Computed values

r2SCAN+D3(BJ) gives ReW2SSe5 in #8 a formation energy of -0.5 eV per atom. r2SCAN+rVV10 gives ZnSn2CdO4 in #44 a formation energy of -1.3 eV per atom. PBEsol gives Pd4Se in #114 a formation energy of -0.2 eV per atom. MS-B86bl gives Ru3V2Y in #123 (remark: doubtful: it includes the strain energy of another functional's geometry) a formation energy of -0.3 eV per atom. LDA predicts that Ga5CoU in #123 has a formation energy of -0.3 eV per atom. PBEsol gives HfSi5CGe5 in #156 a formation energy of 0.3 eV per atom. PET-OMat-S (machine-learned potential) gives Zn3Pb2MgTe6 in #25 a formation energy of -0.4 eV per atom. r2SCAN predicts that AlLaSiO5 in #15 has a formation energy of -3.5 eV per atom. WC gives Au3Ni4 in #139 (FM ordering) (remark: doubtful: it includes the strain energy of another functional's geometry) a formation energy of 0.1 eV per atom. r2SCAN+D3(BJ) predicts that C6H14CuN4O12 in #2 has a formation energy of -0.9 eV per atom. PET-OMat-S+D3(BJ) (machine-learned potential) gives Cu2ZnSnS4 in Pmc21 a formation energy of -0.5 eV per atom. Experimentally, Cu2ZnSnS4 (I-4) has a formation enthalpy of -468 kJ/mol (at 298 K, by reaction calorimetry from simple sulphides). LDA predicts that SnMgKRbTe4 in #93 has a formation energy of -0.7 eV per atom. r2SCAN predicts that IrFe6Nb in #123 has a formation energy of -0.1 eV per atom. HSE06 gives V2Hf2C3N in #166 a formation energy of -0.9 eV per atom. AM05 gives PtKF3 in #221 a formation energy of -1.5 eV per atom. PBEsol predicts that Al3Ga2In2Sb7 in #160 has a formation energy of -0.1 eV per atom. HSE06 predicts that CuAgNi2Al2 in Amm2 (remark: doubtful: it includes the strain energy of another functional's geometry) has a formation energy of -0.3 eV per atom. SevenNet-0 (machine-learned potential) gives SiMnSe4 in C2/m (remark: doubtful: it includes the strain energy of another functional's geometry) a formation energy of -0.3 eV per atom. PBEsol gives NiSrSe3 in #186 a formation energy of -0.8 eV per atom. r2SCAN-L predicts that Zn4HgS2Te3 in #160 (remark: doubtful: it includes the strain energy of another functional's geometry) has a formation energy of -0.5 eV per atom. PBEsol gives GaAl3Ba2O8 in #143 a formation energy of -2.9 eV per atom. PBEsol predicts that Ba4SO3 in #215 has a formation energy of -2.4 eV per atom. r2SCAN predicts that Y8Te3 in R-3m has a formation energy of -0.7 eV per atom. HSE06 predicts that Na2MgH4 in I4/mmm has a formation energy of -0.2 eV per atom. PBEsol predicts that Tl2KCsSe4 in #97 (I422 configuration, 33% heteroatomic pairs) has a formation energy of -0.6 eV per atom. PBEsol gives Cu3Ca2As in #166 a formation energy of -0.3 eV per atom. PET-MAD-S 1.6 (machine-learned potential) gives Al3Ga3InAs7 in #160 a formation energy of -0.5 eV per atom. PET-MAD-S 1.6 (machine-learned potential) predicts that cadmium gallium telluride (CdGa2Te4) in #111 has a formation energy of -0.5 eV per atom. SevenNet-0 (machine-learned potential) predicts that Hg3MgSTe3 in #160 has a formation energy of -0.3 eV per atom. HSE06 gives Mo2V in #164 (remark: doubtful: it includes the strain energy of another functional's geometry) a formation energy of -0.1 eV per atom. r2SCAN gives SnGaMn6 in #123 (remark: not the ground state; doubtful) a formation energy of 0.0 eV per atom. SOGGA predicts that Bi2In2Cs2S in #139 (remark: doubtful: it includes the strain energy of another functional's geometry) has a formation energy of -0.3 eV per atom.